Calculations on a (110) thin film of calcium monotelluride (about 9 Å thick, with Cd for the outermost Ca) with hybrid DFT (HSE06) yield a theoretical band gap of 0.83 eV.
With HSE06@PBE, we obtain for a (010) slab of Cd₃MgS₄ in P2₁/m (7.6 Å film) a theoretical band gap of 1.45 eV.
Calculations on Ga₂In₄As₃P₃ in P1 with hybrid DFT (HSE06) yield a theoretical band gap of 1.02 eV.
With PBE0, we obtain for zirconium nickel stannide half-Heusler a theoretical band gap of 1.20 eV. In the lab, it shows a band gap of 0.45 eV (half-Heusler, single crystal, optical reflectivity with Kramers-Kronig analysis).
With RPBE, we obtain for Sn₈AuPd in C222 a theoretical band gap of 0.00 eV.
With vdW-DF-cx, we obtain for W₃Ta₃C₅ in Cm a theoretical band gap of 0.00 eV.
Calculations on V2AlGaO6 in R3 with AM05 yield a theoretical band gap of 0.00 eV.
With PBE0@PBE, we obtain for an atomically thin sheet of arsenic(III) telluride in C2/m (1 layer) a theoretical band gap of 1.68 eV. When bulk As2Te3 (monoclinic, C2/m) is measured, the band gap is 1.0 eV (0 K).
With DFT-PBE, we obtain for a (001) thin film of manganese monoxide (about 11 Å thick) (remark: not the ground state) a theoretical band gap of 0.00 eV.
With DFT-PBEsol, we obtain for the (100) surface of rutile MoO2 in P42/mnm (11.5 Å film) a theoretical band gap of 0.00 eV.
With r²SCAN+rVV10, we obtain for a (0001) film of Si3N4 (about 7 Å thick) a theoretical band gap of 2.25 eV.
Calculations on CdZn₃Te₄ in P4̄3m with hybrid DFT (HSE06) yield a theoretical band gap of 2.09 eV.
Calculations on an atomically thin sheet of Mg₂H₂O₃ in P3̄m1 (1 layer) with PBE0@PBE yield a theoretical band gap of 4.94 eV.
With HSE06@PBE, we obtain for Cs2AgBiIBr5 in I4mm a theoretical band gap of 1.83 eV.
Calculations on a (001) slab of Ti₃CN₂ in I4/mmm (19.1 Å film) with WC yield a theoretical band gap of 0.00 eV.
With hybrid DFT (HSE06), we obtain for a (112̄0) slab of wurtzite cadmium(II) sulfide (10.3 Å film) a theoretical band gap of 2.76 eV. Experiment gives bulk CdS (wurtzite, P63mc) a band gap of 2.5 eV (bulk).
With DFT-PBE, we obtain for the (11-20) surface of RbLuOS in R3m (7.4 Å film) a theoretical band gap of 2.41 eV.
With B3PW91, we obtain for rock-salt lead(II) telluride in Fm3̄m a theoretical band gap of 1.74 eV. Experimentally, it has a band gap of 0.29 eV (bulk).
Calculations on zirconium orthosilicate in I4̄m2 with DFT-PBE yield a theoretical band gap of 3.37 eV. When ZrSiO4 (phase not stated) is measured, the band gap is 6.5 eV (approximate).
Calculations on GaAlIn₄Sc₂N₈ in Amm2 with DFT-PBE (remark: doubtful: the cells may differ in a second way, such as a distortion that only some of them made, so their differences needn't come from the stated change) yield a theoretical band gap of 0.61 eV.
Calculations on Si7GeC3Sn3 in Cm with DFT-PBE yield a theoretical band gap of 0.00 eV.
Calculations on cadmium(II) chloride in R3̄m with DFT (LDA) yield a theoretical band gap of 3.13 eV. In experiments on it, the band gap is 6.4 eV (single crystal, near-normal-incidence reflectance).
With DFT-PBEsol, we obtain for an atomically thin sheet of ZrHf₂SeS₅ a theoretical band gap of 0.93 eV.
With PBEsol+D3(BJ), we obtain for alpha-Al2O3 in R-3c a theoretical band gap of 5.76 eV. In the lab, Al2O3 (R-3c) shows a band gap of 8.8 eV (α, 300 K).